Task: estimate the GW (G₀W₀@PBEsol) result for cyclohexasulfur (elemental sulfur) ((11-20)-plane biaxial strain: -0.75%).
Answer: E_onset (α = 10 μm⁻¹) 4.624 eV, R(589 nm) 16.15 %, RI at 589 nm 2.344, absorption index k at 589 nm 0.000, RI at 193 nm 2.289 and absorption index k at 193 nm 1.480
When unstrained S (orthorhombic, Fddd) is measured, the refractive index is 2.04 (at 589 nm).

Task: estimate the PBEsol result for CrRh10V [Imm2, No. 44].
Answer: lattice parameter a 8.041 angstrom, b 8.510 angstrom, lattice parameter c 4.642 angstrom, density 11.83 g/cc and average nearest-neighbor distance 2.621 angstrom

Q: What does vdW-DF-cx give for MoPd8 [I4/mmm, No. 139]?
A: The calculated Eg is 0.00 eV.

Q: What does SevenNet-0 (machine-learned potential) give for AgCo4Ru5 [P4/mmm, No. 123] (uniaxially strained by +1% along [100])?
A: The volume is 13.0 Å³/atom.

Q: What does MS-PBEl give for Cu2MnO6Te [R3, No. 146] ((0001)-plane biaxial strain: -0.75%)?
A: The density of states N(E) averaged over approximately EF ± 0.2 eV is 0.523 states/eV per atom, the spin polarization ratio near the Fermi energy is 61.52 % and the highest spin magnetic moment among all atomic sites is 3.046 Bohr magnetons.

Q: What does HSE06 give for AlFeH6Na [P312, No. 149] ((0001)-plane biaxial strain: +1.5%) (remark: doubtful)?
A: The harmonic mean of the directional hole effective masses is 7.263 mₑ.

Q: What does r2SCAN give for Cd3Mg2S3Se2 [Imm2, No. 44]?
A: The E_f is -1.10 eV per atom.

Q: What does AM05 give for C6N6Na2Pt [P-31m, No. 162] (remark: doubtful)?
A: The electron band mass is 3.09 mₑ.

Task: estimate the PBEsol result for TaSi3C4 [Amm2].
Answer: volume 11.4 Å³/atom

Q: What does rev-vdW-DF2 give for ScInTe3 [Cmc21]?
A: The harmonic mean of the directional hole effective masses is 0.375 mₑ.

Task: estimate the rigid-ion Morse (force field) result for ordered inverse spinel dizinc titanate ((001)-plane biaxial strain: -1.5%).
Answer: volume 10.5 Å³/atom
In the lab, unstrained Zn2TiO4 (P4322) shows a volume of 10.81 Å³/atom (diffraction).

Q: What does r2SCAN+D4 give for Bi2O4Sr3Te2 [R-3m, No. 166]?
A: The harmonic mean of the directional hole effective masses is 0.257 mₑ.

Task: estimate the PBEsol result for C3Ge3Si5Zr [P3m1, No. 156] (remark: doubtful).
Answer: density of states N(E) averaged over approximately EF ± 0.4 eV 0.360 states/eV per atom

Q: What does PBEsol give for Cd4Mg4SSe4Te3 [P1, No. 1]?
A: The volume is 23.1 Å³/atom.

Q: What does PBEsol give for Co2Si2U [Fmmm, No. 69]?
A: The volume is 13.9 Å³/atom.

Task: estimate the PBEsol+U result for NaLaTi2O6 [P4/mmm] (remark: doubtful).
Answer: harmonic mean of the directional hole effective masses 1.208 mₑ

Task: estimate the MACE-MPA-0 (machine-learned potential) result for Fe3Si2 [R-3m, No. 166] (remark: without LO-TO splitting).
Answer: highest optical phonon frequency at Γ 363 cm-1

Task: estimate the PET-MAD-S 1.6 (machine-learned potential) result for HgSSe4Zn4 [R3m, No. 160].
Answer: volume 23.3 Å³/atom

Task: estimate the PBEsol result for CdCN2 (cadmium carbodiimide) [I-42d, No. 122].
Answer: density 3.778 g/cc, average nearest-neighbor distance 1.471 angstrom, lattice parameter a 9.734 angstrom, lattice parameter c 5.657 angstrom and ⟨dNN⟩ (Cd site, 4-fold coordination) 2.208 angstrom

Task: estimate the PBEsol+DMFT result for CoNiP [P4/nmm] (+3% biaxial strain in the (100) plane).
Answer: highest long-lived on-site d-electron moment in the paramagnetic (PM) phase 0.091 Bohr magnetons, largest instantaneous d-shell magnetic moment 1.394 Bohr magnetons and quasiparticle mass enhancement factor m*/mb 1.322

Task: estimate the MACE-MPA-0 (machine-learned potential) result for MnPb4Se2Te3 [I4mm, No. 107] ((001)-plane biaxial strain: -2.4%) (remark: not the ground state).
Answer: E(ε) − E(0) 11.13 meV/atom and mean in-plane normal stress in the tension-positive convention -2.187 GPa

Q: What does PBEsol give for AlLuPd [Pnma, No. 62]?
A: The volume is 18.5 Å³/atom.

Q: What does DD-RSH-CAM give for AsCl2F [Cm, No. 8]?
A: The calculated lowest direct bandgap is 6.420 eV.

Task: estimate the PBEsol result for CaCu5-type Co5Y (uniaxially strained by +1.5% along [11-20]).
Answer: average Poisson strain -0.458 %